Simulation summary

## orthorhombic SnPb2S3 in Immm
PBEsol results
ρ_calc: 6.958 g cm⁻³
⟨dNN⟩: 2.902 Å
lattice parameter a: 4.135 Å
b lattice parameter: 5.851 Å
c: 12.41 Å
⟨dNN⟩ (Pb site, 6-fold coordination): 2.941 Å

## tetragonal LuNiF6 in P42/mcm
r²SCAN results
magnetic moment per atom: 0.38 μ_B/atom

## WMo3S2Te6 in P-6m2
rev-vdW-DF2 results
ΔEf: -0.35 eV atom⁻¹

## Pb3ZrTi2O9 in Pmm2, +0.75% uniaxial strain along [100]
LDA results
calculated Eg (direct): 2.183 eV

## monoclinic HfSSe in C2/m
PBE+D3(BJ) results
hole conductivity effective mass (directional harmonic mean): 0.278 m_e

## rhombohedral RuCoSi4 in R-3m
PBE results
mean atomic volume: 14.0 Å^3/atom

## monoclinic GeSiN2O in Cm, uniaxial strain ∥ [010]: +3%
MACE-MPA-0 (machine-learned potential) results
mean atomic volume: 13.3 Å^3/atom

## orthorhombic Cd3Zn3C2Te2 in Cmm2, biaxial ε∥ = +3.6%, (001) plane
PBE results
lattice parameter a: 7.495 Å
b lattice parameter: 8.626 Å
c: 6.680 Å
ρ_calc: 6.250 g cm⁻³
⟨dNN⟩: 2.353 Å
shortest center-to-vertex distance in the Te coordination polyhedron: 2.849 Å

## SnPb4STe4 in R3m
rev-vdW-DF2 results
ρ_calc: 7.653 g cm⁻³
⟨dNN⟩: 3.157 Å
lattice parameter a: 4.506 Å
c: 55.16 Å
⟨dNN⟩ (Pb site, 6-fold coordination): 3.215 Å

## monoclinic Na2CoSnO4 in C2/m, biaxial ε∥ = +2%, (001) plane
r²SCAN results
maximum first-shell bond length around cobalt: 2.181 Å
strain component in the direction normal to (001): -1.208 %

## wurtzite MgS
r²SCAN results
mean atomic volume: 22.6 Å^3/atom
lab value: MgS (Fm-3m): volume 17.61 Å³/atom (diffraction)

## cubic SrTiO3, uniaxial strain ∥ [111]: +1.5%
PBEsol results
effective mass of electrons: 0.55 m_e
lab value: SrTiO3 (Pm-3m): electron mass 1.8 mₑ (roughly, a density-of-states mass, at light doping, below 9 K, from the electronic specific heat, on Nb-doped single crystals)

## Pd2Ge in P63/mmc
TPSS results
DOS within ~0.2 eV of EF: 0.517 states/eV per atom

## hexagonal TaN in P63mc
PBEsol results
ρ_calc: 12.64 g cm⁻³
⟨dNN⟩: 1.968 Å
lattice parameter a: 3.124 Å
c: 6.061 Å
shortest Ta nearest-neighbor distance: 1.968 Å
lab value: TaN (phase not stated): density 13.7 g/cm³

## orthorhombic TaMoO4 in Cmmm
PBE results
remark: doubtful: it includes the strain energy of another functional's geometry
ΔEf: -2.18 eV atom⁻¹

## tetragonal ScOBiS2 in P4/nmm
MACE-MPA-0+D3(BJ) (machine-learned potential) results
remark: doubtful: the cell is unstable against strain in DFT
elastic tensor component C44: 4.47 GPa
polycrystalline Poisson's ratio ν (Hill average): 0.376